Calculated properties

Formula & Space group & Theory & Volume [Å³/atom] & experiment \\
\hline
Li$_4$ClF$_3$ & Pm-3m, cubic & r²SCAN+D3(BJ)-ATM & 10.4 & - \\
NaLi3Ge8N12 & Cm & DFT (PBE) & 11.8 & - \\
Sb$_4$S$_3$Se$_3$ & Pmn2$_1$, orthorhombic & r²SCAN+D3(BJ) & 26.1 & - \\
cubic ZnS & - & rev-vdW-DF2 & 20.0 & volume = 19.09 Å³/atom (diffraction) \\
brookite TiO$_2$ & - & DFT (PBE) & 11.0 & volume = 10.72 Å³/atom (diffraction) \\
WSSe & P-3m1, trigonal & PBE+D3(BJ) & 18.6 & - \\
InGa$_2$As$_2$Sb & P3m1, trigonal & DFT (PBE) & 27.9 & - \\
InSbSeTe$_2$ & R3m, rhombohedral & PET-MAD-S 1.6+D3(BJ) (machine-learned potential) & 29.4 & - \\
Cs$_2$NaFeF$_6$ & Fm-3m, cubic & MACE-MPA-0+D3(BJ) (machine-learned potential) & 17.5 & volume = 16.68 Å³/atom (diffraction) \\
SnBiSbTe$_4$ & R3m, rhombohedral & rev-vdW-DF2 & 33.3 & - \\
Sn$_3$SiO$_8$ & C2/m, monoclinic & DFT (PBEsol) & 11.0 & - \\
HfZrBr$_3$Cl$_5$ & P1, triclinic & PBE+D3(BJ) & 29.5 & - \\
Sn$_2$HfGeN$_4$ & Cm, monoclinic & DFT-LDA & 14.8 & - \\
TiNbSi4 & F222 & DFT (PBEsol) & 14.1 & - \\
SnPbGe$_2$F$_8$ & P1, triclinic & r²SCAN+rVV10 & 15.6 & - \\
TiSiO$_4$ & F-43m, cubic & PW91 & 21.0 & - \\